Simulation summary

TM predicts that trigonal TiGe2O6 in P-31m has a computed minimum vertical band gap of 2.613 eV. DFT-LDA gives MgCdAl4O8 in F-43m a computed minimum vertical band gap of 3.621 eV. HSE06+D3 predicts that Cu2SnBr6 in R-3 (at 4 GPa) has a computed minimum vertical band gap of 1.827 eV. GGA-PBEsol predicts that rhombohedral strontium lanthanum titanium oxide (SrLa2TiO6) in R-3 has a computed minimum vertical band gap of 3.277 eV. HSE06 hybrid DFT gives SiN2 in Pa-3 (-2% uniaxial strain along [111]) a computed minimum vertical band gap of 7.288 eV. HSE12s predicts that tetragonal Hf2N2O in I4/mmm has a computed minimum vertical band gap of 3.478 eV. HSE06 hybrid DFT gives rhombohedral Ca4TeSe3 in R-3m (lattice parameters set to Sr4TeSe3 values) a computed minimum vertical band gap of 2.750 eV. MS1 gives triclinic P2OSeS in P1 (lattice parameters set to As2OSeS values) (remark: doubtful: the cells may differ in a second way, such as a distortion that only some of them made, so their differences needn't come from the stated change) a computed minimum vertical band gap of 2.088 eV. B3LYP predicts that Li2PtO3 in C2/m (+2.25% uniaxial strain along [100], other dimensions held) has a computed minimum vertical band gap of 4.069 eV. As measured, unstrained Li2PtO3 (C2/m) has a band gap of 2.3 eV (UV-visible reflectance). evGW0@r2SCAN predicts that GaAl2N3 in Cmc21 has a computed minimum vertical band gap of 5.474 eV. In the lab, GaAl2N3 (alloy, P63mc) shows a band gap of 4.87 eV (film, optical transmittance and reflectance). GW (G₀W₀@r2SCAN) gives orthorhombic lead titanium oxide (PbTiO3) in Imma a computed minimum vertical band gap of 2.477 eV. HSE06 hybrid DFT predicts that monoclinic scandium indium nitride (ScInN2) in C2/m (+2.4% [001] uniaxial strain, lateral dimensions fixed) has a computed minimum vertical band gap of 2.557 eV. GW (G₀W₀@HSE06) gives Y6ZnGeN8 in P-42m a computed minimum vertical band gap of 1.465 eV. rVV10 gives tetragonal WOCl4 in I4 ((001) biaxial strain, ε = -1%) a computed minimum vertical band gap of 1.873 eV. SOGGA11-X gives rhombohedral rubidium thallium barium bromide (RbTlBa2Br6) in R3 (lattice parameters set to KTlBa2Br6 values) a computed minimum vertical band gap of 6.571 eV. SCAN+rVV10 predicts that TlNbOBr4 in C2 (+3.6% shear strain between [010] and [100]) has a computed minimum vertical band gap of 1.639 eV. HSE06 hybrid DFT predicts that h-MgO in P6_3/mmc (pressurized to 8 GPa) has a computed minimum vertical band gap of 5.367 eV. In experiments on MgO (Fm-3m) at ambient pressure, the band gap is 7.7 eV (approximate). PBEsol+U predicts that CaLaZnSbO6 in Cm has a computed minimum vertical band gap of 2.986 eV. TASK predicts that tetragonal rubidium lithium cadmium sulfide (RbLiCdS2) in I-4m2 has a computed minimum vertical band gap of 3.648 eV. optPBE-vdW predicts that orthorhombic mercury zinc telluride (HgZn5Te6) in C222 has a computed minimum vertical band gap of 0.563 eV. HSE06 hybrid DFT predicts that zincblende BP in F-43m (-2.4% [001] uniaxial strain, lateral dimensions fixed) has a computed minimum vertical band gap of 4.138 eV, an elastic strain energy of 7.750 meV atom⁻¹ and a σ (uniaxial, tension positive) of -9.015 GPa. As measured, BP (F-43m) has a smallest direct gap of 4.25 eV (film, photo- and electroreflectance). AK13 gives orthorhombic AlBN2 in Pmn2_1 ((100) biaxial strain, ε = +2%) a computed minimum vertical band gap of 5.553 eV. GGA-PBEsol gives trigonal zinc sulfide (ZnS) in P3m1 ((10-10) biaxial strain, ε_∥ = -1.5%, ε_⊥ = 0) a computed minimum vertical band gap of 2.232 eV. Experiment gives unstrained ZnS (zincblende, F-43m) a band gap of 3.68 eV (300 K). r2SCANh predicts that monoclinic SnSe2O6 in P2_1/c has a computed minimum vertical band gap of 5.137 eV.